crystal	symmetry	case	method	remark	result	experiment
layered hexagonal AlN	P6₃/mmc, no. 194	-	GGA-PBE	-	volume 10.0 Å³/atom	AlN (P63mc): volume 10.43 Å³/atom (diffraction)
layered LiCoO₂	R3̄m, no. 166	zinc-for-cobalt substitution, 1 of 7 replaced	RPBE	-	calculated widest gap near the Fermi level 1.116 eV; calculated gap between filled and empty levels 0.000 eV	-
Pb4TeS3	Pm-3m	-	GGA-PBE	doubtful: the cell and its end members may not have kept one structure	energy of mixing from PbS and PbTe in the Fm-3m structure 70.13 meV/atom	-
magnesium zinc selenide (MgZn₂Se₃)	P3m1, no. 156	(112̄0) slab, 8.1 Å thick layer	GGA-PBEsol	-	electron affinity 3.74 eV	-
intermetallic MnVBi₂ (112̄0) surface	P3̄m1, no. 164	8.4 Å thick layer	GGA-PBE	-	work function 4.33 eV	-
Si2GeSn	P3m1	(11-20) surface, 6.2 Å film, hydrogen-capped	HSEsol	-	calculated band gap 2.44 eV	-
tantalum vanadium nitride (TaVN₂)	Imm2, no. 44	(100) slab, 8.5 Å thick layer	GGA-PBE	-	surface energy 3.24 J/m2	-
Si2N2O	Cmc21	-	GGA-PBEsol	-	lattice constant a 8.921 Å; lattice constant b 5.518 Å; lattice constant c 4.865 Å	a = 8.872, b = 5.492, c = 4.849 Å (diffraction, on the paper's own axes)
wolframite InTaO₄ (010) surface	-	11.6 Å thick layer	r2SCAN+rVV10	-	electron affinity 3.62 eV	-
InBPAs	P3m1	(11-20) surface, 7.4 Å film	GGA-PBEsol	-	ionization energy 4.89 eV	-
titanium nickel germanide (TiNiGe₂)	Pmn2₁, no. 31	(100) slab, 7.7 Å thick layer	r2SCAN meta-GGA	-	mean distance to the nearest neighbour 2.456 Å; distance between the film's outermost nuclei 6.128 Å; shortest distance between two atoms 2.335 Å	-
2H-MoTe₂	-	neutral molybdenum-site vacancy, supercell of 24 atoms, under molybdenum-rich conditions	MACE-MPA-0 (machine-learned potential)	doubtful: it includes the strain energy of another functional's geometry	defect formation energy 2.08 eV	-
Mg₂PCl (112̄0) surface	P6̄m2, no. 187	6.7 Å thick layer	DFT-LDA	-	ionization energy 5.15 eV	-
ordered Ge₀.₂₅Si₀.₇₅	R3m, no. 160	neutral silicon-site vacancy (next to 3 Ge and 1 Si), calculated in a cell of 28 atoms	GGA-PBEsol	-	calculated widest gap near the Fermi level 0.360 eV; calculated gap between filled and empty levels 0.000 eV	-
ordered Li₂Se₀.₇₅S₀.₂₅	Pm3̄m, no. 221	-	MACE-MPA-0 (machine-learned potential)	-	volume 17.7 Å³/atom	-
Ga₂AlAs₂Sb (112̄0) surface	P3m1, no. 156	4.2 Å thick layer	PET-MAD-S 1.6 (machine-learned potential)	-	surface energy 0.54 J/m2	-
ZnSiN₂ (112̄0) surface	R3̄m, no. 166	7.1 Å thick layer	GGA-PBE	-	electron affinity 4.38 eV	-
Ca4Li5Al3	P2/m	-	r2SCAN+D3(BJ)	-	volume 23.4 Å³/atom	-
cadmium zinc selenide (CdZn₂Se₃)	P3m1, no. 156	-	r2SCAN meta-GGA	-	lattice constant a 4.097 Å; lattice constant c 20.39 Å	-
Si₅CGe₄ (112̄0) surface	R3m, no. 160	7.5 Å thick layer	GGA-PBEsol	-	surface energy 0.86 J/m2	-
TiSSe	P6₃mc, no. 186	nanosheet, 2-layer	r2SCAN+rVV10	-	calculated smallest direct gap 1.013 eV	-
ordered Zr₀.₄Ti₀.₆N	C2/m, no. 12	-	GGA-PBE	-	density of states within about 0.4 eV of the Fermi level 0.415 states/eV per atom	-
magnesium titanium oxide (MgTiO₃)	-	nanosheet	r2SCAN meta-GGA	-	ionization energy 5.45 eV	-
hexagonal ZnTe (112̄0) surface	P6₃mc, no. 186	4.3 Å thick layer	DFT-LDA	-	electron affinity 2.95 eV	ZnTe (F-43m): electron affinity 3.53 eV